Benchmark for PuB6 (Pm-3m)

### Density
| source | value | notes |
|---|---|---|
| lab | 7.249 g/cm³ | cubic |
| lab | 7.25 g/cm³ | approximate |
| r2SCAN | 7.37 g/cm³ | calculated |
| PBE | 7.4 g/cm³ | calculated |

### Volume
| source | value | notes |
|---|---|---|
| lab | 10.14 Å³/atom | diffraction |
| PBE | 9.9 Å³/atom | calculated |
| r2SCAN | 9.94 Å³/atom | calculated |